DFT results

With r2SCAN, we obtain for Sn2Ca3As2Se2 (space group P-3m1) an average volume per atom of 26.3 Å3/atom.

Calculations on Cs2LiCuTe2 (space group Ibam) with r2SCAN+rVV10 yield an average volume per atom of 32.5 Å3/atom.

With PBEsol, we obtain for Zn3Pd4Si (space group P4/mmm) an average volume per atom of 13.7 Å3/atom.

With r2SCAN+rVV10, we obtain for Sc2SiAs (space group Cmcm) an average volume per atom of 19.3 Å3/atom.

Calculations on TcMo17S36 (space group Amm2) with HSE06+D3 yield an average volume per atom of 16.6 Å3/atom.

Calculations on W33C46 (space group P321) with r2SCAN yield an average volume per atom of 9.7 Å3/atom.

With r2SCAN, we obtain for Cu6SbAsS8 (space group P-42m) an average volume per atom of 18.8 Å3/atom.

Calculations on Cu3NiMgK2F2 (space group P4/nmm) with r2SCAN yield an average volume per atom of 15.8 Å3/atom.

Calculations on Sc2TiO5 (space group Pnma) with HSE06 yield an average volume per atom of 11.1 Å3/atom.

Calculations on AgLi11F12 (space group Pmmm) with r2SCAN yield an average volume per atom of 8.8 Å3/atom.

Calculations on V4CoMg3P16O48 (space group P2) with r2SCAN+U yield an average volume per atom of 12.1 Å3/atom.

With r2SCAN, we obtain for CsLiMg4B10F40 (space group P-1) an average volume per atom of 15.8 Å3/atom.

With r2SCAN+rVV10, we obtain for BiRaNaTe3 (space group Cmcm) an average volume per atom of 35.3 Å3/atom.

Calculations on ZrBa2Se2S2 (space group I4/mmm) with HSE06 yield an average volume per atom of 29.1 Å3/atom.

Calculations on ZnSc2SbI (space group R-3m) with r2SCAN yield an average volume per atom of 26.3 Å3/atom.

With r2SCANh, we obtain for Zn15Sn8GeO32 (space group C2/m) an average volume per atom of 11.6 Å3/atom.

With r2SCAN+rVV10, we obtain for Ta2Mo3O14 (space group R-3m) an average volume per atom of 14.9 Å3/atom.

With r2SCAN+rVV10, we obtain for LiAg2SbSeS3 (space group Cm) an average volume per atom of 23.9 Å3/atom.

With r2SCAN+rVV10, we obtain for K3TaS4 (space group Pnma) an average volume per atom of 28.6 Å3/atom. Measurements on it find a volume of 29.71 Å³/atom (293 K, diffraction).

With r2SCAN, we obtain for ReB6O12 (space group P-1) an average volume per atom of 10.5 Å3/atom.

Calculations on Co3FeMo4Si4 (space group Pm) with r2SCAN yield an average volume per atom of 12.2 Å3/atom.

Calculations on thortveitite-type Ca2As2O7 (space group C2/m) with r2SCAN yield an average volume per atom of 14.4 Å3/atom.

With r2SCAN+rVV10, we obtain for As4S3 (space group R3m) an average volume per atom of 25.9 Å3/atom. Experimentally, As4S3 (Pnma) has a volume of 26.08 Å³/atom (diffraction).

With r2SCAN, we obtain for SiB6 (space group R-3m) an average volume per atom of 10.2 Å3/atom. Experimentally, SiB6 (Pm-3m) has a volume of 10.06 Å³/atom (diffraction).